Compound, Symmetry, System, lab value, Method, Volume [Å³ per atom]
tetragonal Lu2InGa, #123, -, -, PBEsol, 22.1
trigonal Zr5SSe9, #156, at 1.5 GPa, -, r2SCAN+D3(BJ), 24.2
TaMo5W3, Imm2, -, -, SOGGA, 15.6
cubic RuRhPtAl, #216, -, -, PBEsol, 14.1
rhombohedral LaLuSbBi, #160, -, -, MACE-MPA-0 (machine-learned potential), 32.5
trigonal TiNb3CN3, #156, -, -, PBEsol, 10.5
NiCu2Sn4, R-3m, -4.5% biaxial strain in the (0001) plane, -, MACE-MPA-0 (machine-learned potential), 19.6
Ba2MgUO6, Fm-3m, +2% biaxial strain in the (111) plane, -, PBEsol, 14.9
orthorhombic Ce2N2Cl5, #65, at 1 GPa, -, MACE-MPA-0 (machine-learned potential), 28.8
Cs2AgBr7, I4/mmm, -, -, PBEsol, 34.9
tetragonal HfPd8, #139, -, -, GFN1-xTB (tight binding), 16.6
Cu2ZnSnSSe3, P1, -0.5% uniaxial strain along [001], -, PBEsol, 21.8
tetragonal Au4Si, #87, -, -, r2SCAN, 17.3
scheelite-type CaMoO4, #88, -, "volume 12.99 Å³/atom (298 K, diffraction)", WC, 12.7
monoclinic MgVI4, #12, ferromagnetic alignment, -, LDA, 30.1
orthorhombic RuZr2N, #71, -, -, MACE-MPA-0 (machine-learned potential), 16.3
monoclinic Ti2Nb4Mo8AlAg, #12, +1.6% strain applied along the [100] axis, -, r2SCAN, 16.3
tetragonal Ta2CrCu, #123, -, -, OFR2, 14.6
BeTe, F-43m, -2.4% uniaxial strain along [110], -, r2SCAN, 22.3
Cr2NbWN4, P3m1, -, -, PET-OMat-S (machine-learned potential), 11.6
rhombohedral In2Al5P3As4, #160, at 1 GPa, -, PBEsol, 22.9
tetragonal Ti4ZrFe5, #123, -, -, LDA, 12.6
cubic BaSrAgBi, #216, -, -, LDA, 32.0
tetragonal Ru4Ni5, #139, -, -, r2SCAN, 11.9
monoclinic SnGe4SiN8, #6, -, -, r2SCAN, 12.7
HfZr7C4N, R3m, -, -, MACE-MPA-0 (machine-learned potential), 15.7
orthorhombic OsGa2, #70, -, -, HSE06, 14.1
monoclinic NbAs2, #12, +2.4% isotropic strain within the (001) plane, "unstrained NbAs2 (C2/m): volume 18.01 Å³/atom (295 K, diffraction)", BEEF-vdW, 19.2
orthorhombic La4GeP2Se, #65, -, -, PBEsol, 27.6
CoNiSi2, P21/m, -, -, PET-OMat-S (machine-learned potential), 11.4
hexagonal CaPdP, #194, -1% isotropic strain within the (10-10) plane, -, PBEsol, 19.2
MgLa2VO6, R-3, -, -, r2SCAN, 11.9